{"formula": "Ca2GePd3", "sg": "No. 166", "xc": "DFT-PBEsol", "volume [Å³ per atom]": 18}
{"formula": "L21 AlCo2Mn", "case": "+2.4% (111) biaxial strain", "xc": "AM05", "volume [Å³ per atom]": 12}
{"formula": "CClN", "sg": "No. 59", "case": "external pressure of 6 GPa", "xc": "r2SCAN+D3(BJ)", "volume [Å³ per atom]": 15, "measured": "CClN (Pmmn) at ambient pressure: volume 21.63 Å³/atom (diffraction)"}
{"formula": "PtRh2V3", "sg": "No. 123", "xc": "r2SCAN+SOC", "volume [Å³ per atom]": 14}
{"formula": "NbWRu6Si4", "sg": "I4/mmm", "case": "at 4 GPa", "xc": "rev-vdW-DF2", "volume [Å³ per atom]": 13}
{"formula": "AsCaGeRu2", "sg": "No. 107", "case": "-0.5% (100) biaxial strain", "xc": "r2SCAN-L", "volume [Å³ per atom]": 18}
{"formula": "AlMoRu", "sg": "No. 107", "xc": "DFT-PBEsol", "volume [Å³ per atom]": 14}
{"formula": "LiLuS2", "sg": "No. 166", "xc": "DFT-r2SCAN", "volume [Å³ per atom]": 19}
{"formula": "CuNiSn", "sg": "No. 139", "xc": "PET-OMAD-S (machine-learned potential)", "volume [Å³ per atom]": 14}
{"formula": "CuMoNiTi3", "sg": "No. 139", "case": "+2% (110) biaxial strain", "xc": "BEEF-vdW", "volume [Å³ per atom]": 15}
{"formula": "As4Ga2In3P", "sg": "No. 8", "xc": "DFT-HSE06", "volume [Å³ per atom]": 26}
{"formula": "I4Na2Pb", "sg": "No. 65", "xc": "DFT-PBEsol", "volume [Å³ per atom]": 38}
{"formula": "As2CoPd2Rh", "sg": "No. 115", "xc": "r2SCAN+rVV10", "volume [Å³ per atom]": 14}
{"formula": "As3Ga8P4Sb", "sg": "No. 156", "xc": "GFN1-xTB (tight binding)", "volume [Å³ per atom]": 24}
{"formula": "NiAg2Sn2", "sg": "P-6m2", "xc": "DFT-r2SCAN", "volume [Å³ per atom]": 19}
{"formula": "MoNV", "sg": "No. 129", "xc": "PET-OMAD-S (machine-learned potential)", "volume [Å³ per atom]": 11}
{"formula": "Sc3In3GaN7", "sg": "R3m", "case": "-1% biaxial strain in the (0001) plane", "xc": "PET-OMat-S (machine-learned potential)", "volume [Å³ per atom]": 12}
{"formula": "ClO6Rb2Sc", "sg": "No. 225", "xc": "DFT-PBEsol", "volume [Å³ per atom]": 12}
{"formula": "AsSeCl", "sg": "P21/m", "xc": "rVV10", "volume [Å³ per atom]": 25}
{"formula": "HgTe4Zn3", "sg": "No. 160", "xc": "DFT-r2SCAN", "volume [Å³ per atom]": 30}
{"formula": "AlGaPdRu", "sg": "No. 216", "xc": "DFT-HSE06", "volume [Å³ per atom]": 14}
{"formula": "B2F2O3Pb", "sg": "No. 157", "xc": "optB86b-vdW", "volume [Å³ per atom]": 10}
{"formula": "As4Sn3Y", "sg": "No. 221", "xc": "PET-OMAD-S (machine-learned potential)", "volume [Å³ per atom]": 24}
{"formula": "NiO4Pd2", "sg": "No. 65", "xc": "DFT-PBEsol", "volume [Å³ per atom]": 11}
{"formula": "Al3CuNi2", "sg": "No. 10", "xc": "DFT-PBEsol", "volume [Å³ per atom]": 12}
{"formula": "AlCdGaSe3Te", "sg": "No. 1", "xc": "DFT-PBEsol", "volume [Å³ per atom]": 27}
{"formula": "F4KMgTl", "sg": "No. 107", "xc": "DFT-PBEsol", "volume [Å³ per atom]": 15}
{"formula": "C2GePb2Sn3", "sg": "No. 160", "xc": "DFT-HSE06", "volume [Å³ per atom]": 24}
{"formula": "S2SeSr4Te", "sg": "No. 47", "xc": "BEEF-vdW", "volume [Å³ per atom]": 32}
{"formula": "Hg4MgSSe4", "sg": "No. 160", "xc": "DFT-r2SCAN", "volume [Å³ per atom]": 28}
{"formula": "Pd2Ge", "sg": "I4/mmm", "xc": "MS0", "volume [Å³ per atom]": 16}
{"formula": "Nb4Mo3Ru", "sg": "Pmmm", "xc": "MACE-MPA-0 (machine-learned potential)", "volume [Å³ per atom]": 17}